First-principles data

## trigonal Ge₂S₂SeTe (P3m1), on the lattice of Sn2S2SeTe
HSE06 results
calculated band gap: 0.00 eV

## cubic Ta₃Sb (Pm3̄m)
PBEsol results
cell volume per atom: 18.1 Å³/atom
experimental value: Ta3Sb (Pm-3n): volume 18.24 Å³/atom (diffraction)

## rhombohedral Cd₄SSe₂Te (R3m), +2% biaxial strain in the (10-10) plane, other dimensions held
PBEsol results
lowest zone-center optical phonon frequency (negative if imaginary): 26.39 1/cm

## rhombohedral TiHfPb₂O₆ (R3), on the lattice of Pb2HfZrO6
r2SCAN results
lowest zone-center optical phonon frequency (negative if imaginary): 80.15 1/cm
direction-averaged optical dielectric constant: 4.776
directionally averaged long-wavelength refractive index: 2.185